First-principles data

1. cubic Co3Ag (Pm-3m, cubic), at the lattice parameters of RhCo3: DFT (PBE) net spin moment 1.28 μ_B/atom
2. chalcopyrite SnMgP2: DFT (PBE) (remark: doubtful) direction-averaged optical dielectric constant 9.313, long-wavelength refractive index n∞ averaged over polarisation directions 3.052
3. tetragonal Ni4CoSi10 (I4/mmm, tetragonal): DFT (PBEsol) mean density of states in a window of roughly ±0.4 eV centred on EF 0.247 states/eV per atom
4. 2H-WSe2 (P6_3/mmc, hexagonal), +1.2% (0001) biaxial strain: GFN1-xTB (tight binding) calculated minimum vertical band gap 1.798 eV; vs experimental value: unstrained WSe2 (P63/mmc): smallest direct gap 1.62 eV (300 K, piezoreflectance)
5. L10 PdFe, treated as non-magnetic: DFT (PBEsol) mean density of states in a window of roughly ±0.4 eV centred on EF 2.188 states/eV per atom
6. WMo3S8 (Pmm2), +2.4% biaxial strain in the (001) plane: HSE06@PBE calculated minimum vertical band gap 2.031 eV
7. NaLaZr2O6 (Amm2): DFT (r2SCAN) (remark: doubtful) average electron effective mass 0.81 m₀
8. cubic In2RhLi (Fm-3m, cubic): MS2 (remark: doubtful: it includes the strain energy of another functional's geometry) ΔHf -0.48 eV/atom
9. monoclinic ZrGeSi2O8 (C2/m, monoclinic), +0.8% (001) biaxial strain: DFT (PBEsol) atomic volume 9.5 Å³/atom
10. tetragonal MnNaAs (P4/nmm, tetragonal): DFT (PBEsol) transverse wave speed cT in a polycrystalline solid 2.551 km s⁻¹, elastic-constant Debye temperature TD 314.8 K
11. orthorhombic AuKO5 (Ibam, orthorhombic): MACE-MPA-0+D3(BJ) (machine-learned potential) (remark: doubtful: it relaxed to a cell whose proportions differ from the given one's by over 8%) atomic volume 16.4 Å³/atom
12. HfTi3 (Imm2), +2.4% uniaxial strain along [100]: DFT (PBEsol) length of lattice vector a 3.063 angstrom, length of lattice vector b 9.322 angstrom, lattice constant c 5.075 angstrom, crystallographic density Dx 7.382 g/cc, ⟨dNN⟩ 2.875 angstrom, min. Ti–1NN distance 2.861 angstrom